Calculated properties

[PET-MAD-S 1.6 (machine-learned potential)] PbCuBaO₄ in I4mm, (100)-plane biaxial strain: +0.75%: mean atomic volume = 14.1 A^3/atom
[PET-OMat-S (machine-learned potential)] Cr6C5 in C2/m: mean atomic volume = 9.3 A^3/atom
[GGA-PBE] SnHg₄GeSe₈ in C2, +3.6% axial strain in the [010] direction: mean atomic volume = 29.7 A^3/atom
[PET-OMat-S (machine-learned potential)] Zn₃STe₂ in P3m1: mean atomic volume = 26.4 A^3/atom
[GGA-PBEsol] orthorhombic zinc germanium dinitride, (001)-plane biaxial strain: +1.5%: mean atomic volume = 11.6 A^3/atom; vs experimental value: unstrained ZnGeN2 (Pna21): volume 11.40 Å³/atom (diffraction)
[GFN1-xTB (tight binding)] InGa4AlN6 in Cm, +1% biaxial strain in the (010) plane: mean atomic volume = 13.7 A^3/atom
[r²SCAN] BaSe (barium monoselenide) in P6₃/mmc, relaxed at 0.5 GPa from wurtzite: mean atomic volume = 44.1 A^3/atom; vs experimental value: BaSe (Fm-3m) at ambient pressure: volume 35.94 Å³/atom (diffraction)
[r2SCAN+rVV10] diopside (calcium magnesium disilicate) in C2/c: mean atomic volume = 10.9 A^3/atom; vs experimental value: volume 10.93 Å³/atom (10 K, diffraction)